Calculated properties

| Formula | Symmetry | System | measured | Functional | Remark | Result |
|---|---|---|---|---|---|---|
| rhombohedral SrCaPt3Zn | R3m, #160 | +0.75% uniaxial strain along [1-100] | - | MACE-MPA-0 (machine-learned potential) | - | energy relative to the unstrained structure 0.433 meV/atom; longitudinal stress in uniaxial tension (+) or compression (−) 0.934 GPa |
| tetragonal Mg3Y2Hf | P4/mmm, #123 | - | - | rMS-RPBEl | - | electronic density of states near the Fermi level (within about 0.2 eV) 0.928 states/eV per atom |
| Fr2Au6Se3S | Cm | - | - | DFT-HSE06 | - | theoretical direct band gap 2.508 eV |
| orthorhombic CoSi (cobalt monosilicide) | Pnma, #62 | +0.5% uniaxial strain along [010] | - | DFT-HSE06 | - | min. optical phonon freq. at Γ (imag. as negative) -78.16 cm-1 |
| rhombohedral Zr3N2 | R-3m, #166 | - | - | DFT-PBEsol | - | ΔEf -1.6 eV per atom |
| MgCdO2 | R-3m | +1% biaxial strain in the (0001) plane | - | DFT-PBEsol | - | energy relative to the unstrained structure 1.702 meV/atom; ⟨σ∥⟩ (tension positive) 2.597 GPa |
| orthorhombic ordered Sn0.25Si0.75O2 | Immm, #71 | - | - | HSE06+BSE | - | refractive index at 589 nm including excitonic effects 1.853 |
| cubic SrLu2O4 (strontium lutetium oxide) | Fd-3m, #227 | on the lattice of CaLu2O4 | - | DFT-HSE06 | - | theoretical band gap Eg 5.2 eV |
| orthorhombic PbHfO3 (lead hafnate) | Ima2, #46 | - | PbHfO3 (Pbam): volume 13.97 Å³/atom (diffraction) | DFT-PBEsol | - | cell volume per atom 15 Å^3/atom |
| tetragonal ordered BeSe0.25Te0.75 | P-4m2, #115 | - | - | DFT-HSE06 | without LO-TO splitting | highest phonon wavenumber at q = 0 (without LO–TO splitting) 564 cm-1 |
| tetragonal La2InSi | P4/mmm, #123 | - | - | DFT-PBEsol | - | cell volume per atom 27 Å^3/atom |
| Pt2CoAl3 | P4/mmm | +1.5% uniaxial strain along [110], other dimensions held | - | DFT-HSE06 | - | electronic density of states near the Fermi level (within about 0.2 eV) 0.239 states/eV per atom; energy relative to the unstrained structure 2.754 meV/atom; longitudinal stress in uniaxial tension (+) or compression (−) 4.490 GPa |
| monoclinic Al4Se3STe2 | C2, #5 | - | - | DFT-HSE06 | - | theoretical direct band gap 1.853 eV |
| tetragonal ZrCuAl2 | P4/mmm, #123 | - | - | PET-MAD-S 1.6 (machine-learned potential) | - | min. optical phonon freq. at Γ (imag. as negative) 105.9 cm-1 |
| rhombohedral ordered Mg0.75Zn0.25O | R-3m, #166 | - | - | DFT-HSE06 | - | theoretical direct band gap 5.225 eV |
| cubic YAgCuIn | F-43m, #216 | on the lattice of ScAgCuIn | - | DFT-r2SCAN | - | electronic density of states near the Fermi level (within about 0.2 eV) 0.296 states/eV per atom; mean carrier speed at the Fermi energy 7.658 10⁵ m/s; ħω_p (directional average) 5.080 eV; ⟨ρλ⟩ (orientational average) 14.88 10⁻¹⁶ Ω m² |
| tetragonal K2FeGeTe4 | I-42m, #121 | +1% uniaxial strain along [001] | - | DFT-PBEsol | - | maximum atom-resolved spin moment 3.243 μB; energy relative to the unstrained structure 0.527 meV/atom; longitudinal stress in uniaxial tension (+) or compression (−) 0.540 GPa |
| Sn3Pb3Si2 | P3m1 | +1% biaxial strain in the (0001) plane, other dimensions held | - | DFT-r2SCAN | without LO-TO splitting | highest phonon wavenumber at q = 0 (without LO–TO splitting) 401 cm-1 |
| orthorhombic In2Ga3P3S3 | Pmm2, #25 | - | - | DFT-r2SCAN | - | lattice parameter along the a axis 3.898 Å; unit-cell edge length b 11.93 Å; c-axis lattice parameter 5.486 Å; theoretical density 4.087 g/cm^3; mean nearest-neighbour distance 2.348 Å |
| SrSiP2 | I-42d | - | - | PET-OMat-S (machine-learned potential) | - | polycrystalline shear modulus in the Voigt-Reuss-Hill approximation 24.25 GPa; Hill Young's modulus EH 62.95 GPa; c11 129.9 GPa; c12 49.89 GPa; c13 33.48 GPa; c33 46.40 GPa |
| rhombohedral YCuSTe | R-3m, #166 | - | - | HSE12 | doubtful | me* 0.47 m₀ |
| hexagonal YZr2B6 | P6/mmm, #191 | - | - | DFT-r2SCAN | - | electronic density of states near the Fermi level (within about 0.2 eV) 0.167 states/eV per atom |
| tetragonal MgMnNi4Au2N2 | I4/mmm, #139 | -1% biaxial strain in the (100) plane | - | HSE03 | not the ground state | magnetic moment per atom 0.6 μB per atom |
| rhombohedral CaZn2SO6 | R-3, #148 | - | - | r2SCAN+D3(BJ) | - | min. optical phonon freq. at Γ (imag. as negative) 121.3 cm-1; average high-frequency dielectric constant 3.458; zero-frequency electronic refractive index (directional average) 1.860; optical birefringence (extraordinary minus ordinary) -0.148 |